DFT results

Ti3AlC2 MAX phase by optB88-vdW → speed of sound for longitudinal waves 8.78 km s⁻¹, transverse speed of sound 5.46 km s⁻¹, Debye temp. 766 K [expt.: longitudinal speed of sound = 8.88 km/s (polycrystal, ultrasonic pulse-echo), transverse speed of sound = 5.44 km/s (polycrystal, ultrasonic pulse-echo), Debye temperature = 765 K (312 MAX phase, calorimetric)]